{"compound": "Chevrel-phase LiMo6Se8", "method": "DFT-PBE", "electronic DOS in a window of about ±0.4 eV centered on the Fermi energy [states/eV per atom]": 0.544}
{"compound": "ScGa2AlO6", "space_group": "R3, rhombohedral", "method": "DFT-r2SCAN", "remark": "doubtful", "directional harmonic mean hole mass ⟨1/m_h*⟩⁻¹ [m_e]": 2.284}
{"compound": "ScAl3O6", "space_group": "R3, rhombohedral", "system": "at the lattice parameters of ScGa3O6", "method": "DFT-PBEsol", "CBM effective mass [m_e]": 0.51}
{"compound": "AlB2", "space_group": "P6/mmm, hexagonal", "system": "under biaxial strain of +2.25% in the (10-10) plane", "method": "DFT-PBEsol", "remark": "doubtful", "electronic DOS in a window of about ±0.2 eV centered on the Fermi energy [states/eV per atom]": 0.130}
{"compound": "ScInAl2O6", "space_group": "R3", "system": "-4.5% uniaxial strain along [0001], other dimensions held", "method": "DFT-PBE", "average nearest-neighbor distance ⟨d_NN⟩ [angstrom]": 1.922, "shortest center-to-vertex distance in the Al coordination polyhedron [angstrom]": 1.876, "longest Al bond length in the first coordination shell [angstrom]": 1.960}
{"compound": "BaAg2SnS4", "space_group": "I222, orthorhombic", "system": "under biaxial strain of +0.5% in the (001) plane", "method": "PBE0@PBE", "theoretical band gap E_g [eV]": 2.1, "observed": "unstrained BaAg2SnS4 (orthorhombic, I222): band gap = 1.88 eV (single crystal)"}
{"compound": "Ba2SnTiO6", "space_group": "P4/mmm, tetragonal", "method": "DFT-PBEsol", "remark": "doubtful: it includes the strain energy of another functional's geometry", "ΔH_f [eV per atom]": -2.7}
{"compound": "LiTaO3", "space_group": "R-3, rhombohedral", "system": "ordered R3 structure with 57% unlike-atom pairs", "method": "DFT-PBEsol", "theoretical band gap E_g [eV]": 3.2, "observed": "LiTaO3 (R3c): band gap = 4.7 eV"}
{"compound": "Co2Al5", "space_group": "P63/mmc, hexagonal", "system": "under biaxial strain of +1.5% in the (0001) plane", "method": "EAM (force field)", "strain-induced change in total energy [meV atom⁻¹]": 1.543, "⟨σ_∥⟩ (tension positive) [GPa]": 1.266}
{"compound": "beta-Si3N4", "space_group": "P63/m, hexagonal", "system": "-1% uniaxial deformation along [0001]", "method": "DFT-PBEsol", "lattice constant a [angstrom]": 7.641, "c lattice constant [angstrom]": 2.882, "ρ [g/cm³]": 3.197, "average nearest-neighbor distance ⟨d_NN⟩ [angstrom]": 1.733, "shortest center-to-vertex distance in the N coordination polyhedron [angstrom]": 1.733, "longest N bond length in the first coordination shell [angstrom]": 1.740, "observed": "unstrained Si3N4 (β, P63/m): a = 7.59, c = 2.9 Å, density = 3200 kg/m³"}
{"compound": "wurtzite GaSb", "space_group": "P63mc", "system": "-1% biaxial strain in the (10-10) plane", "method": "PET-OMat-S (machine-learned potential)", "remark": "without LO-TO splitting", "highest Γ-point phonon frequency [cm^-1]": 214, "observed": "GaSb (F-43m): highest zone-centre phonon = 226 cm⁻¹ (by Raman scattering, on a bulk sample)"}
{"compound": "Sc2CoSiAs4", "space_group": "P-6m2, hexagonal", "method": "PET-OMat-S (machine-learned potential)", "remark": "without LO-TO splitting", "highest Γ-point phonon frequency [cm^-1]": 337}